Crystal, Symmetry, System, experiment, Functional, Remark, Result
CaRhGeSi2, I4mm, -, -, PET-OMAD-S (machine-learned potential), -, ΔHf -0.67 eV atom⁻¹
NaSbSe2, C2/m, -, -, HSE06, -, energy at which optical absorption first reaches 10 per micrometre 2.037 eV; optical reflectance for 589 nm light 35.65 %; refractive index at 589 nm 3.889; k at 589 nm 0.521; refractive index at 193 nm 0.992; k at 193 nm 2.146
Pt5NiCu6, Immm, "(001) surface, 17.1 Å film", -, PBEsol, -, electron work function 5.39 eV
Rh-In compound Rh7In, Fm-3m, -, -, WC, -, electronic density of states near the Fermi level (within about 0.4 eV) 1.112 states/eV per atom
Cr-Fe-Pt compound CrFe2Pt9, P4/mmm, -, -, PBEsol+DMFT, not the ground state, max. long-lived d moment (PM state) 3.636 μ_B; max. d-shell μ_inst 3.857 μ_B
Y-Pt-Bi compound Y2Pt2Bi, P4/mbm, "La_Y center, 1 in 12", -, SOGGA, -, electronic density of states near the Fermi level (within about 0.4 eV) 0.427 states/eV per atom
Ga4Al4TeSe7, P3m1, "Hg_Ga center (site 2 of 4), 1 in 16", -, LDA, doubtful: it includes the strain energy of another functional's geometry, ΔE_sub 1.26 eV
Sr2SnO4, P42/ncm, "P substituting for O (site 1 of 3), 1 in 16", "undoped Sr2SnO4 (Cmce): optical gap 4.6 eV (roughly, at an unstated temperature, by optical absorption)", DSH, doubtful, computed largest gap near EF 1.898 eV
Ag5SF4, I4/m, -, -, PBEsol, -, atomic volume 14.8 Å³ per atom
plutonium bromide (PuBr3), Cmcm, "La_Pu center, 1 in 6", -, rVV10, doubtful, electronic density of states near the Fermi level (within about 0.4 eV) 1.018 states/eV per atom; spin polarization around the Fermi energy 100 %
VS2, P42/mnm, -, -, r2SCAN, -, electronic density of states near the Fermi level (within about 0.4 eV) 0.795 states/eV per atom
Nb2Co2GaBi, I-42d, "neutral Nb-on-Ga antisite, 24-atom cell", -, vdW-DF, "doubtful: the moment doesn't fit the electron count, so bands are partly filled on this k-mesh", net spin magnetic moment per cell 1.358 μ_B; highest spin magnetic moment among all atomic sites 0.421 μ_B
Sc2V2Ge2N, I4/mmm, -, -, PBEsol+DMFT, -, max. long-lived d moment (PM state) 0.443 μ_B; max. d-shell μ_inst 1.888 μ_B
BaRuPtO6, P312, -, -, HSE06, -, net magnetization 0.22 μB/atom
Mn-Pt-Zn compound MnPt6Zn5, Cmmm, "(010)-oriented surface, 6.0 Å film", -, PBEsol+DMFT, not the ground state, max. long-lived d moment (PM state) 3.850 μ_B; max. d-shell μ_inst 3.958 μ_B
antifluorite Mg2Ge (110) surface, -, 6.7 Å film, -, rSCAN, -, conduction band minimum below the vacuum level 4.17 eV